Simulation summary

According to HSE, CsPbBiBr6 in P312 has a calculated smallest direct band-gap energy Eg,dir of 3.96 eV.

According to r²SCAN, InI (indium monoiodide) in Cmcm has a B0 of 14 GPa.

According to r2SCAN+U, Rb₂KCrO₄ in P-1 (remark: the magnetic order is undecided) has a maximum on-site magnetic moment of 0.77 μB, a magnetisation μ0M of 0.08 T and a min(E_non-FM) − EFM of 0.0 meV per magnetic atom.

At the DD-r2SCANH level, AlP₃O₉ (aluminium metaphosphate) in R32 shows a calculated electronic band gap of 11.25 eV.

According to HSE, Na₂MgSe₂ in Ibam has an enthalpy of formation of -1.27 eV per atom.

At the r²SCAN level, Al2MoO6 in P42/mnm shows a mean atomic volume of 9.6 Å3/atom.

At the r²SCAN level, Sr₄Mn₃O₈Cl₂ in I4/mmm shows a calculated smallest direct band-gap energy Eg,dir of 0.42 eV.

At the diffusion Monte Carlo on cohesion (with LDA's fixed nodes, against r2SCAN) level, Ca2Si in Fm-3m shows a DMC correction to the cohesive energy of -0.23 eV per atom.

At the HSE level, K₂TcOCl₄ in P4/mmm shows a calculated electronic band gap of 2.18 eV.

At the r2SCAN+U level, KNaNi2O4 in C2/m shows a maximum on-site magnetic moment of 1.01 μB, a magnetisation μ0M of 0.00 T and a min(E_non-FM) − EFM of -5 meV per magnetic atom.

According to r²SCAN, ScF₃ (scandium(III) fluoride) in P6/mmm has a mean atomic volume of 17.9 Å3/atom. Experiment gives it a volume of 17.69 Å³/atom (305 K, diffraction).

According to r²SCAN, MoCrP₂ in P6₃/mmc has a maximum on-site magnetic moment of 2.51 μB, a magnetisation μ0M of 0.00 T, a magnitude of the spin polarisation of the Fermi-level density of states of 0.0 % and a min(E_non-FM) − EFM of -178 meV per magnetic atom.